[DFT (LDA)] CuPd (P3m1, no. 156): volume = 12.8 Å³/atom [measured: CuPd (Pm-3m): volume 13.34 Å³/atom (diffraction)]
[BLYP] B4 magnesium oxide: volume = 12.7 Å³/atom [measured: MgO (Fm-3m): volume 9.34 Å³/atom (diffraction)]
[SevenNet-l3i5 (machine-learned potential)] Ta₅W (P3̄m1, no. 164), at 8 gigapascals: volume = 17.4 Å³/atom
[TM] SrCuSb (P-6m2): volume = 25.5 Å³/atom
[r2SCAN+rVV10] Bi₃O₄Se₂Y (Amm2, no. 38): volume = 18.0 Å³/atom
[DFT-PBEsol] Br₄Cs₄FrH (I4/m, no. 87): volume = 44.5 Å³/atom
[MS2] Mg₂STe₂Zn (Imm2, no. 44): volume = 28.0 Å³/atom
[PET-MAD-S 1.6 (machine-learned potential)] B₂C₂Y (I4/mcm, no. 140): volume = 10.4 Å³/atom
[HISS] Cd₃O₄Zn (P4̄3m, no. 215), +0.5% isotropic strain within the (110) plane: volume = 14.9 Å³/atom
[r2SCAN+D3(BJ)-ATM] Sr3VPO8 (R3m), at 5 GPa: volume = 12.7 Å³/atom
[DFT-HSE06] Ca₂FP (Pmmn, no. 59): volume = 21.4 Å³/atom
[DFT-r2SCAN] MgGeP2 (I-42d): volume = 22.1 Å³/atom
[DFT-PBEsol] SeSr₂Te (R3̄m, no. 166): volume = 32.7 Å³/atom
[DFT-PBEsol] NbTa7 (P4/mmm): volume = 17.7 Å³/atom
[DFT-PBEsol] NPS₂Y₄ (P2/m, no. 10): volume = 19.3 Å³/atom
[CHGNet 0.3.0 (machine-learned potential)] AlBN₂ (Pmc2₁, no. 26), +0.5% isotropic strain within the (001) plane: volume = 8.2 Å³/atom
[PET-MAD-S 1.6 (machine-learned potential)] Al₂In₂PSb₃ (P3m1, no. 156): volume = 29.7 Å³/atom
[rVV10] ZrS2 (R-3m): volume = 23.6 Å³/atom
[EAM (force field)] AgCoZr₄ (P4/mmm, no. 123): volume = 19.9 Å³/atom
[optB88-vdW+U] Hf₂KO₆Sr (P4/mmm, no. 123): volume = 14.2 Å³/atom
[DFT-PBEsol] thallium hexafluoroarsenate (R3̄, no. 148), -1.5% isotropic strain within the (112̄0) plane: volume = 15.4 Å³/atom
[DFT (LDA)] GaNSc₃ (Pm3̄m, no. 221): volume = 15.9 Å³/atom
[DFT-PBEsol] AgRhSe2 (R3m): volume = 18.9 Å³/atom
[DFT-r2SCAN] chalcopyrite CuSe₂Tl: volume = 25.7 Å³/atom [measured: volume 24.81 Å³/atom (diffraction)]